{"compound": "cubic perovskite SrFeO3", "method": "HSE06", "remark": "without LO-TO splitting", "highest zone-center phonon frequency [cm⁻¹]": 534, "experiment": "highest zone-centre phonon = 559 cm⁻¹ (cubic perovskite, 300 K, far-infrared ellipsometry)"}
{"compound": "Cu2Sn3", "space_group": "P-3m1", "method": "HSE06", "remark": "doubtful: it includes the strain energy of another functional's geometry", "formation energy [eV per atom]": 0.1}
{"compound": "MoCr7", "space_group": "I4/mmm, tetragonal", "system": "(001) biaxial strain, ε = -2%", "method": "PBEsol", "remark": "without LO-TO splitting", "highest zone-center phonon frequency [cm⁻¹]": 349}
{"compound": "Hf2TiPt9", "space_group": "P-3m1, trigonal", "system": "(0001) biaxial strain, ε = -1.5%", "method": "r²SCAN", "lowest optical phonon at the zone centre (negative if imaginary) [cm⁻¹]": 69.13}
{"compound": "MnHgCl2", "space_group": "C2/m, monoclinic", "system": "(010) biaxial strain, ε = +2.4%", "method": "PBEsol+DMFT", "largest lasting moment of a d shell in the paramagnet [μB]": 4.858, "largest instantaneous moment of a d shell [μB]": 4.872}
{"compound": "LaYTl2S4", "space_group": "P2/m", "system": "+2.4% biaxial strain in the (001) plane, other dimensions held", "method": "PBEsol", "lowest optical phonon at the zone centre (negative if imaginary) [cm⁻¹]": 24.76, "mean electronic relative permittivity": 7.169, "long-wavelength refractive index (mean over directions)": 2.677}
{"compound": "gray tin (Sn)", "method": "PBEsol", "density of states within about 0.4 eV of the Fermi level [states/eV per atom]": 0.090}
{"compound": "CdCN2", "space_group": "R-3m", "method": "r²SCAN", "volume [Å³ per atom]": 13, "experiment": "volume = 13.10 Å³/atom (diffraction)"}
{"compound": "ordered Ge0.75Si0.25", "space_group": "P-4m2, tetragonal", "system": "under uniaxial strain of -1.5% in the [001] direction", "method": "PET-OMAD-S (machine-learned potential)", "energy relative to the unstrained cell [meV/atom]": 1.332, "uniaxial stress, positive in tension [GPa]": -1.242}
{"compound": "SrGeTeO6", "space_group": "P312, trigonal", "method": "r2SCAN+D3(BJ)-ATM", "lowest optical phonon at the zone centre (negative if imaginary) [cm⁻¹]": 129.6, "mean electronic relative permittivity": 3.227, "long-wavelength refractive index (mean over directions)": 1.796, "birefringence (extraordinary less ordinary index)": -0.154}
{"compound": "ScLaCuGa", "space_group": "F-43m, cubic", "method": "HSE06", "bulk modulus [GPa]": 67}
{"compound": "PNSe", "space_group": "I212121", "method": "LDA", "hole mass (harmonic mean over directions) [m_e]": 0.781, "shear modulus (Hill average) [GPa]": 27.17, "Young's modulus (Hill average) [GPa]": 64.01, "Poisson's ratio (Hill average)": 0.178, "longitudinal speed of sound in a polycrystal [km/s]": 4.327}